Computed values

At the PBEsol+D3 level, a neutral V_P center (site 1 of 2) in MgSiP2O8 in Amm2 (24-atom cell, from the pure elements) (remark: doubtful: it includes the strain energy of another functional's geometry) shows a formation energy E_f of 8.65 eV.
At the GGA-PBEsol level, the (010) Nb2ZrCN2 surface in Immm (9.0 Å film) shows a surface formation energy of 1.50 J/m^2.
According to rev-vdW-DF2, a Se_I center (next to 4 Hf) in Hf2P3I3 in Pm (16.7% Se) has a D(E) averaged from about 0.4 eV below to about 0.4 eV above EF of 0.237 states/eV per atom.
According to RPBE, WInO3 in Pm-3m (remark: doubtful: it includes the strain energy of another functional's geometry) has a formation energy of -1.35 eV atom⁻¹.
According to MACE-MPA-0 (machine-learned potential), a Mn_Ru center (site 2 of 2) in Ru3OsB8 in Amm2 (1 in 9) has an energy of substitution of 0.13 eV.
According to r²SCAN+rVV10, a 2D sheet of MoSTe (remark: doubtful) has a conduction band minimum below the vacuum level of 4.96 eV.
When GaTe0.5Se0.5 (alloy, monoclinic, C2/m) is measured, the band gap is 1.8 eV (nanostructure, photoluminescence). According to HSE06@PBE, a sheet of Ga2TeSe in R3m (1 layer) has a theoretical VBM–CBM gap of 1.93 eV.
At the HSE06@PBE level, the (110) chalcopyrite silver gallium sulfide surface in I-42d (10.0 Å film) shows an ionization potential (IP) of 6.77 eV.
At the PBE+D3(BJ) level, the (110) B1 aluminum nitride surface (7.2 Å film) shows a surface formation energy of 3.90 J/m^2.
At the GGA-PBEsol level, the (10-10) Pt3SrBa2Sb3 surface in R32 (4.5 Å film) shows a nearest-neighbor distance averaged over all atoms of 2.764 Å, a vertical distance between the film's topmost and bottommost nuclei of 3.303 Å and a shortest interatomic distance d_min of 2.596 Å.
According to DFT-LDA, the (010) NiMnP surface in Pnma (3.4 Å film) has a nearest-neighbor distance averaged over all atoms of 2.217 Å, a vertical distance between the film's topmost and bottommost nuclei of 1.977 Å and a shortest interatomic distance d_min of 2.183 Å.
According to DFT-LDA, the (110) HgCo2Ti surface in Fm-3m (6.4 Å film) has a workfunction of 4.88 eV.